Calculated properties

crystal; space group; system; theory; remark; computed energy gap [eV]; experimental value
La₂Ru₄Si₃Zn; #115; -; HSE12s+SOC; -; 0.0; -
rhombohedral AlLaO₃; #167; +2% axial strain along [112̄0] at fixed cross-section; DD-PBE0; -; 5.6; unstrained AlLaO3 (perovskite, R-3c): band gap = 5.6 eV
AlGa₂P₃; #36; -; r2SCAN+D3(BJ); -; 1.9; -
KMgO₂Rb; #107; with the lattice vectors of RbKCdO₂; HSE06 hybrid DFT; -; 2.1; -
ordered Mg₀.₅Zn₀.₅O; #115; -; DFT-LDA; -; 1.9; Mg0.5Zn0.5O (alloy): band gap = 4.5 eV (film, metastable solid solution)
BiFe₂O₈Sb; #71; [100] axis strained uniaxially by +2.4%; TASK; -; 1.2; -
NaCl-type SrTe; -; -; DFT-LDA; -; 1.7; smallest direct gap = 3.6 eV (optical spectroscopy)
CaSbSr; #139; under an applied pressure of 2 GPa; HSE06 hybrid DFT; -; 0.5; -
ZrAuCuIn; F-43m; -; rSCAN; -; 0.0; -
Te4As3PSe2; Cm; -; B1WC; -; 0.9; -
ordered Ge₀.₂₅Si₀.₇₅; #10; -; SCAN; -; 0.7; -
LaS₄Sc₃; #221; +1.5% biaxial strain parallel to (001); HSE12; -; 0.0; -
ClCsF₆; #166; -; SCAN+rVV10; -; 3.4; -
AgAuCl₄; #15; +2% biaxial strain parallel to (001); DFT-LDA; doubtful: the gap is so narrow that the bands may be crossed or inverted; 0.0; -
Pb4CdSTe4; R-3m; at 2 GPa; HSE06 hybrid DFT; -; 0.8; -
Ge₂Pb₅S₅Se₂; #160; -; AM05; doubtful: the gap is so narrow that the bands may be crossed or inverted; 0.1; -